Calculated properties

TaRh2 (Cmmm) (+0.75% biaxial strain in the (100) plane) was studied in DFT-PBEsol, where its cell volume per atom equals 14.9 Å^3/atom.
TaCo₃ (P6₃/mmc) was studied in DFT (r2SCAN), where its cell volume per atom equals 11.7 Å^3/atom. In experiments on TaCo3 (Pm-3m), the volume is 12.36 Å³/atom (diffraction).
Within r2SCAN+D3(BJ), C₁₈H₄Cl₄As₄S₄ (P1̄) (at p = 0.5 GPa) is found to have a cell volume per atom of 15.3 Å^3/atom.
Within PET-OMAD-S (machine-learned potential), Si₃C₄ (C2/m) is found to have a cell volume per atom of 9.9 Å^3/atom.
Within TM, LaIrSbO₆ (P312) is found to have a cell volume per atom of 14.0 Å^3/atom.
LTO La₂NiO₄ (at p = 5 GPa) was studied in DFT-PBEsol, where its cell volume per atom equals 12.5 Å^3/atom. When La2NiO4 (Cmce) at ambient pressure is measured, the volume is 13.46 Å³/atom (diffraction).
Within DFT (r2SCAN), ordered Ba₂.₅Sr₀.₅LaZn₄ (I4/mmm) is found to have a cell volume per atom of 31.2 Å^3/atom.
KTlO (C2/m) (uniaxially strained by -1.2% along [010]) was studied in PET-OMat-S (machine-learned potential), where its cell volume per atom equals 24.8 Å^3/atom. Measurements on unstrained KTlO (C2/m) find a volume of 23.41 Å³/atom (diffraction).
Within SevenNet-l3i5 (machine-learned potential), WCrSi₄C₆ (P3m1) (+0.8% (0001) biaxial strain) is found to have a cell volume per atom of 11.1 Å^3/atom.
Within DFT (LDA), Mg₂RuCu (P4/mmm) (+3% (110) biaxial strain) is found to have a cell volume per atom of 14.7 Å^3/atom.
Mn₂IrCo₂CuAl₂ (Fmm2) was studied in DFT-PBEsol, where its cell volume per atom equals 12.1 Å^3/atom.
Within DFT (r2SCAN), Ti6W5Al (Immm) is found to have a cell volume per atom of 16.0 Å^3/atom.
Within DFT-PBEsol, MnFePtNi (Pmmm) (+0.75% (001) biaxial strain) is found to have a cell volume per atom of 12.3 Å^3/atom.
Ir₂Ga₅ (C2/c) was studied in DFT-PBEsol, where its cell volume per atom equals 16.0 Å^3/atom.
Within hybrid DFT (HSE06), Pt₂AgAuGa₄ (Pm) (+2% (010) biaxial strain) is found to have a cell volume per atom of 16.9 Å^3/atom.
Within hybrid DFT (HSE06), AuPd2CuSn2 (P3m1) (+0.5% uniaxial strain along [1-100]) is found to have a cell volume per atom of 17.0 Å^3/atom.
Within r2SCAN+rVV10, RuTeCl (P-1) (P-1 order with 54% unlike pairs) is found to have a cell volume per atom of 22.8 Å^3/atom.
LiInGeSe₄ (I4̄) was studied in DFT-PBEsol, where its cell volume per atom equals 25.2 Å^3/atom.
Within DFT-PBEsol, NiCdF₆ (R3̄) (uniaxially strained by +1% along [0001]) is found to have a cell volume per atom of 12.3 Å^3/atom.
TaS (I4₁md) was studied in DFT (r2SCAN), where its cell volume per atom equals 15.4 Å^3/atom.
Ge (Im3̄m) was studied in GFN1-xTB (tight binding), where its cell volume per atom equals 18.4 Å^3/atom. When Ge (Fd-3m) is measured, the volume is 22.63 Å³/atom (diffraction).
C₄H₆N₂Te₄ (P1̄) (at p = 1 GPa) was studied in rVV10, where its cell volume per atom equals 15.5 Å^3/atom.
Within PET-OMat-S (machine-learned potential), AgBC₄N₄ (P4̄3m) (at p = 1.5 GPa) is found to have a cell volume per atom of 18.5 Å^3/atom.
SrIn₂SnO₆ (R3̄) (-0.5% (0001) biaxial strain) was studied in SevenNet-l3i5 (machine-learned potential), where its cell volume per atom equals 16.1 Å^3/atom.
C₁₄H₁₀P₂ (P2₁/c) was studied in PBEsol+D3, where its cell volume per atom equals 10.1 Å^3/atom.
Ta₄ReWMnV (Pmm2) was studied in DFT (r2SCAN), where its cell volume per atom equals 15.7 Å^3/atom.
Within MACE-MPA-0 (machine-learned potential), Zr2Rh4CoNi (Cmmm) is found to have a cell volume per atom of 15.0 Å^3/atom.
C₆H₁₈Si₂S (C2/c) was studied in rVV10, where its cell volume per atom equals 9.9 Å^3/atom. In experiments on C6H18Si2S (C2/c), the volume is 10.43 Å³/atom (100 K, diffraction).
ZrGe₂ (P6₂22) was studied in CHGNet 0.3.0 (machine-learned potential), where its cell volume per atom equals 18.8 Å^3/atom. In experiments on ZrGe2 (Cmcm), the volume is 17.78 Å³/atom (diffraction).
Within PET-MAD-S 1.6 (machine-learned potential), Sn₃Zn₂Te₅ (R3̄m) (at p = 4 GPa) is found to have a cell volume per atom of 26.4 Å^3/atom.
Within mBEEF, Ti2MoAl (P4/mmm) is found to have a cell volume per atom of 15.8 Å^3/atom.
Within DFT (r2SCAN), MoRh2Pt (Pmm2) is found to have a cell volume per atom of 14.5 Å^3/atom.